When D03 Fe3Ga (Fm-3m) is calculated with DFT-r2SCAN, the volumetric mass density is 8.10 g cm⁻³, the energy above the convex hull of competing phases is 65 meV/atom, the cohesive energy (E_coh) is 4.27 eV atom⁻¹ and the DOS(E_F) is 1.19 per eV per atom.
We ran r²SCAN+rVV10 on a film of bismuth(0001) on bismuth telluride (0001) (remark: this method failed a lab check: work of separation) and found that its W_sep is 0.425 J/m2.
We ran r²SCAN+rVV10 on a bismuth oxyiodide/SnSb2Te4 heterobilayer and found that its E_b is 12.7 meV/Å² and its interlayer spacing is 3.73 Å.
Measurements on TaIr (Pmma) find a volume of 15.47 Å³/atom (diffraction). When orthorhombic TaIr (Pmma, #51) is calculated with DFT-r2SCAN, the volume per atom is 16 A^3/atom.